Ti<sub>2</sub>Nb<sub>3</sub>VN<sub>6</sub> in P3m1, no. 156, +1% biaxial strain in the (0001) plane / GGA-PBEsol / atomic volume: 9.9 Å3/atom
In4Ga4SSe7 in P3m1, +0.75% biaxial strain in the (0001) plane / rSCAN / computed band gap: 0.79 eV
Co5Cu in P-62m, +1.2% uniaxial strain along [1-100] / PET-OMat-S (machine-learned potential) / strain-induced change in total energy: 1.055 meV/atom / uniaxial stress σ (positive in tension): 2.474 GPa
TaWCo<sub>6</sub> in P-6m2, no. 187, -2% biaxial strain in the (10-10) plane / GGA-PBE / computed band gap: 0.00 eV
rutile-type ZrO<sub>2</sub> / GGA-PBEsol / atomic volume: 12.6 Å3/atom [measured: ZrO2 (P21/c): volume 11.73 Å³/atom (298 K, diffraction)]
NaMgGaO3 in #15 / GGA-PBEsol / atomic volume: 11.7 Å3/atom
HgZnS2 in P63mc, +0.8% uniaxial strain along [11-20] / r²SCAN / atomic volume: 22.7 Å3/atom
ThO2 in Fm-3m, +3.6% shear strain between [001] and [110] / r²SCAN (remark: without LO-TO splitting) / highest-frequency Γ mode without LO–TO splitting: 454 cm⁻¹ [measured: ThO2 (Fm-3m): highest zone-centre phonon 466 cm⁻¹ (by Raman spectroscopy, on a single crystal)]
ordered Hf<sub>0.4</sub>Ti<sub>0.6</sub>O<sub>2</sub> in C2/m, no. 12 / LAK / electron effective mass m*: 1.48 m_e
B3 AlP / revPBE (remark: without LO-TO splitting) / highest-frequency Γ mode without LO–TO splitting: 432 cm⁻¹ [measured: zone-centre TO phonon 54.6 meV (300 K)]
K<sub>2</sub>La<sub>2</sub>SiC<sub>3</sub>O<sub>12</sub> in Pm, no. 6, +2.25% biaxial strain in the (001) plane / GGA-PBEsol / a-axis length: 6.477 angstrom / b: 5.410 angstrom / unit cell dimension c: 8.026 angstrom / mass density: 3.614 g/cm3 / mean NN distance: 1.605 angstrom / d<sub>min</sub>(C–first shell): 1.268 angstrom
Sc3AlN4 in R-3m, -1.5% uniaxial strain along [11-20], other dimensions held / GGA-PBE / computed minimum direct energy gap: 1.383 eV
Sb<sub>2</sub>O<sub>2</sub>ClBr, 2D sheet / HSE / computed band gap: 2.72 eV
Ti<sub>4</sub>Mo<sub>2</sub>AlSn in R-3m, no. 166 / SevenNet-l3i5 (machine-learned potential) / formation energy from the elements: -0.30 eV per atom
SbAlPAs in R3m / r²SCAN / mass density: 3.938 g/cm3 / mean NN distance: 2.503 angstrom / a-axis length: 3.921 angstrom / unit cell dimension c: 48.40 angstrom / mean Sb-site bond distance (CN = 4): 2.856 angstrom
ScYAlN<sub>3</sub> in I4mm, no. 107 / SevenNet-0 (machine-learned potential) / atomic volume: 12.0 Å3/atom
In<sub>5</sub>GaAsP<sub>2</sub>Sb<sub>3</sub> in Pm, no. 6, +5.4% shear strain between [010] and [001] / PBEsol+D3(BJ) / strain-induced change in total energy: 5.600 meV/atom / shear stress σ<sub>s</sub>: 1.165 GPa
Sn2CGe in Cm / GGA-PBE / d<sub>avg</sub> (Sn site to first-shell neighbours): 2.367 angstrom
LaYAl<sub>2</sub>O<sub>6</sub> in I-42m, no. 121 / LDA (remark: doubtful: it includes the strain energy of another functional's geometry) / formation energy from the elements: -3.66 eV per atom
Mg<sub>3</sub>Ag<sub>2</sub>S<sub>4</sub> in P-43m, no. 215 / PBE+D3(BJ) / formation energy from the elements: -0.92 eV per atom
TlGaTe2 in R-3m / GGA-PBE / atomic volume: 30.0 Å3/atom [measured: TlGaTe2 (I4/mcm): volume 30.48 Å³/atom (diffraction)]
MgSnN<sub>2</sub> in P3m1, no. 156, -0.8% biaxial strain in the (11-20) plane / WC / atomic volume: 14.3 Å3/atom
hexagonal Gd<sub>2</sub>O<sub>3</sub>, +1% biaxial strain in the (0001) plane / HSE (remark: doubtful: the k-points may have missed a band edge, or a crossing of bands) / computed band gap: 5.46 eV [measured: unstrained Gd2O3 (Ia-3): band gap 5.4 eV (at an unstated temperature)]
ordered AlP<sub>0.5</sub>As<sub>0.5</sub> in P-4m2, no. 115 / HSE (remark: doubtful: it includes the strain energy of another functional's geometry) / ΔE relative to the R3m configuration: -1.527 meV/atom